DFT results

At the Hartree-Fock level, AlCu2InTe4 in I-42m shows a theoretical band gap of 6.78 eV.

According to MACE-MPA-0 (machine-learned potential), GeO8SiSr4 in F222 has a shear modulus (Hill average) of 33.70 GPa, a Young's modulus (Hill average) of 88.87 GPa, a highest zone-centre vibration of the computed cell of 850.0 cm⁻¹, an energy of mixing from Sr2GeO4 and Sr2SiO4 in the Fddd structure of 2.555 meV/atom, a Poisson's ratio (Hill average) of 0.319 and a longitudinal speed of sound in a polycrystal of 5.462 km/s.

According to r²SCAN+SOC, the (010) surface plane of KN4Rb in C2/m (8.9 Å thick) (remark: doubtful: it includes the strain energy of another functional's geometry) has a surface energy of 0.30 J/m2.

According to r²SCAN+D3(BJ), Bi2O9Si3 in P6_3/m has an energy of formation of -2.48 eV/atom.

At the PBEsol level, Ba2O6SnZr in Fm-3m shows a theoretical widest gap near the Fermi level of 4.162 eV and a theoretical gap between filled and empty levels of 4.162 eV. In the lab, BaZr0.5Sn0.5O3 (alloy, Pm-3m) shows a band gap of 4.2 eV (UV-vis diffuse reflectance at room temperature).

At the rev-vdW-DF2 level, the Li_Ge defect (site 1 of 2) in 4H-germanium (substitution level 1/32) (remark: doubtful: it includes the strain energy of another functional's geometry) shows a substitution energy of 1.03 eV.

According to r²SCAN+D3(BJ), the Mg_As defect in AsP in P2_1/m (substitution level 1/16) has a lattice constant a of 4.283 Å, a lattice constant b of 3.417 Å, a lattice constant c of 6.001 Å, a mean distance from the doped site to its 3 nearest neighbours of 2.633 Å and a change in volume per atom of -5.205 %.

At the SG4 level, the Zn_In defect (site 5 of 5) in Al2As4In5N3 in R3m (substitution level 1/15) (remark: doubtful: it includes the strain energy of another functional's geometry) shows a substitution energy of -0.44 eV.

At the HSE06 level, the (311) surface plane of alpha-polonium (11.9 Å thick) shows a theoretical band gap of 0.00 eV. In the lab, bulk Po (Pm-3m) shows a band gap of 0 eV (metallic, no gap).

At the r2SCAN level, the (101) surface plane of FeHf4Si in P4/mcc (8.2 Å thick) shows a theoretical band gap of 0.00 eV.

According to HSE06, MoTe8VW2 in Pmm2 has a largest spin moment on one atom of 1.665 μB.

According to vdW-DF3-opt2, BaCu4P2 in R-3m has a density of states within about 0.4 eV of the Fermi level of 0.275 states/eV per atom.

At the LDA level, P substituting for S (site 1 of 2) in Ge3S2Se in P21/m (12.5% P) (remark: doubtful: it relaxed to a cell whose proportions differ from the given one's by over 8%) shows a theoretical gap between filled and empty levels of 0.000 eV.

According to EAM (force field), Ni7PdPt8 in I4/mmm (mid pair) has an interaction energy of the pair (negative for attraction) of -0.046 eV.

According to TPSSh, ZnIn2GeN4 in Fmm2 has a theoretical band gap of 1.07 eV.

At the r2SCAN level, the (11-20) surface plane of F6PbPd in R-3m (11.0 Å thick) shows an electron affinity of 7.21 eV.